formula, space group, system, lab value, functional, remark, result
La2Co3NiSi4, P-4m2, "neutral Ni-on-Co antisite (site 1 of 3), 30-atom cell", -, HSE03, -, DOS within ~0.4 eV of EF 0.428 states/eV per atom; spin polarisation near the Fermi level 3.45 %; total magnetization of the cell 12.22 μB; largest on-site spin moment 1.644 μB
Cd4OS3, Pmn21, -, -, HSE06, -, volume per atom 23.0 Å³/atom
cadmium(II) oxide (CdO), I4/m, -, "CdO (Fm-3m): band gap 0.84 eV (100 K, thermoreflectance)", LDA, -, calculated energy gap 0.17 eV
Na2Al2SSe3, C2, "Sb substituting for S, 1 in 6", -, r2SCAN, -, substitutional energy 3.37 eV
RuIr2Co, -, "(100) film, about 8 Å thick ({110} on the underlying tetragonal axes), with Ni for the outermost Ru", -, PBEsol, doubtful, net magnetic moment μ 0.03 μB/atom
Zr4ScN4, I4/m, "oxygen atom occupying a nitrogen lattice site (O_N), 1 of 16 replaced", -, r2SCAN, -, substitutional energy -1.45 eV
CrGe2(001) surface, Pnma, 8.2 Å thick film, -, r2SCAN, -, net magnetic moment μ 0.72 μB/atom
GaAgLa4, P4/mcc, "neutral vacancy on the lanthanum sublattice (V_La), simulation box of 24 atoms", -, r2SCAN, -, mean outward NN displacement Δr around the defect -0.075 angstrom; maximum atomic displacement in the host lattice 0.621 angstrom
Al7Rh2Ru5, P2/m, -, -, PBEsol, -, DOS within ~0.4 eV of EF 0.606 states/eV per atom
ZrNa2Ge2SO6, P1, close dopant pair, -, HSE06, -, calculated width of the largest electronic gap close to EF 4.595 eV; calculated ε(lowest unoccupied) − ε(highest occupied) 4.595 eV
Sn3ZrS5BrTe2, P1, intermediate pair, -, r2SCAN, -, DOS within ~0.4 eV of EF 0.242 states/eV per atom
NiBa2F6(0001) surface, P-3m1, 9.0 Å thick film, -, r²SCAN+rVV10, -, electron affinity 0.99 eV
Hf2NbSnS8, P2/m, "N substituting for S (next to 1 Hf and 2 Sn), 1 in 16", -, r²SCAN+D3(BJ), -, DOS within ~0.4 eV of EF 0.187 states/eV per atom
Sr2LiSiO4F, P21/m, "tin atom occupying a silicon lattice site (Sn_Si), 1 of 4 replaced", -, PBEsol, -, substitutional energy 6.05 eV
FeRuZrSc(110) surface, F-43m, 8.9 Å thick film, -, r2SCAN, doubtful: it includes the strain energy of another functional's geometry, surface energy γ 1.91 J/m^2
Ga2Al2AsSb3, Cm, -, -, r2SCAN, -, harmonic mean of the directional hole effective masses 0.147 m0